URuGa (P-62m): theory against experiment

### Lattice constant a
| source | value | notes |
|---|---|---|
| PBEsol | 6.685 Å | calculated |
| experiment | 7.076 Å | Fe2P type |
| experiment | 7.115 Å | - |

### Band gap
| source | value | notes |
|---|---|---|
| BEEF-vdW | 0.00 eV | calculated |
| AM05 | 0.00 eV | calculated |
| r2SCAN | 0.00 eV | calculated |
| PBEsol | 0.00 eV | calculated |
| LDA | 0.00 eV | calculated |
| mBEEF | 0.00 eV | calculated |
| PBEsol+SOC | 0.00 eV | calculated |
| experiment | 0 eV | ZrNiAl type, a metal, no gap |

### Lattice constant c
| source | value | notes |
|---|---|---|
| PBEsol | 4.063 Å | calculated |
| experiment | 3.818 Å | Fe2P type |
| experiment | 3.81 Å | Fe2P type |